Calculated properties

compound & symmetry & system & experimental value & theory & remark & ionization energy [eV] \\
\hline
HfSnS4 & - & freestanding sheet & - & PBEsol & - & 6.60 \\
P-AuBr & - & freestanding sheet, N = 4 layers & - & HSE06@PBE & - & 5.76 \\
Ga6TeSe5 & Cm & freestanding sheet, 1-layer-thick film & - & PBE+D3(BJ) & doubtful & 5.54 \\
WMoS4 & Cm & sheet, 2 layers & - & HSE06@PBE & doubtful & 5.47 \\
CaFCl & P63/mmc & (11-20)-oriented surface, film thickness 9.8 Å & - & r2SCAN & - & 6.78 \\
ordered LiTa0.5Nb0.5O3 & R-3 & (11-20)-oriented surface, film thickness 10.3 Å & - & r2SCAN & - & 7.31 \\
WSeTe & P63mc & freestanding sheet, N = 3 layers & - & rVV10 & doubtful & 3.61 \\
α-V2O5 & - & (0 1 0)-oriented surface, film thickness 17.3 Å & - & LDA & - & 6.87 \\
Li2ClF & P4/mmm & (1 1 0)-oriented surface, film thickness 16.5 Å & - & PBEsol & - & 7.42 \\
Ga3AlAs4 & Cm & (010) surface, 8.1 Å film & - & PBEsol & - & 5.30 \\
hexagonal La2O2S & - & (11-20)-oriented surface, film thickness 8.0 Å & - & PBEsol+D3 & - & 4.02 \\
Ga6TeS5 & - & freestanding sheet & - & PBE & doubtful & 6.18 \\
GaSb & - & (110) film, about 9 Å thick, with P for the outermost Sb & - & LDA & - & 5.09 \\
wurtzite GaN & P63mc & (10-10)-oriented surface, film thickness 5.6 Å & GaN (P63mc): ionisation energy 7.5 eV (p-type; sum of electron affinity and band gap) & PBE & - & 5.69 \\
Ge2SSe & P21/m & sheet, 3 layers & Ge2SSe (alloy, Pnma): ionisation energy 5.6 eV (XPS) & WC & - & 4.91 \\
CdBr2 & - & freestanding sheet & - & PBE & - & 7.30 \\
ordered GaTe0.5Se0.5 & R3m & freestanding sheet, 1-layer-thick film & - & PBEsol+D3 & doubtful & 5.07 \\
B1 PbS & - & (1 1 0)-oriented surface, film thickness 12.5 Å & PbS (Fm-3m): ionisation energy 5 eV (photoemission threshold) & PBE & - & 4.34 \\
TlCl & Fm-3m & (0 0 1)-oriented surface, film thickness 6.5 Å & - & PBE0@PBE & - & 6.72 \\
PtSeTe & P3m1 & freestanding sheet, 1-layer-thick film & - & LDA & doubtful & 4.95 \\
SnSiO4 & P-421m & (100) surface, 6.8 Å film & - & r2SCAN & - & 8.02 \\
2H-SnS2 & - & freestanding sheet, N = 2 layers & SnS2 (P-3m1): ionisation energy 6.44 eV (single crystal, 300 K, slight surface contamination, possible band bending, XPS) & LDA & - & 6.89 \\
SnSSe & Cm & sheet, 2 layers & - & PBE+D3(BJ) & doubtful & 6.03 \\
alpha-MoTe2 & - & freestanding sheet, 1-layer-thick film & MoTe2 (P63/mmc): ionisation energy 4.9 eV ((0001) face, photoemission) & rev-vdW-DF2 & - & 5.09 \\